Computed values

[HSE06@PBE] monoclinic PSi in C2/m, 2D slab, 1 layer: theoretical band gap = 2.60 eV; vs measured: bulk PSi (Cmc21): band gap 1.71 eV
[GGA-PBE] SnSiO4 in P-421m, (100) surface, 4.5 Å film: mean distance to the nearest neighbour = 1.702 Å, distance between the film's outermost nuclei = 4.063 Å, shortest distance between two atoms = 1.641 Å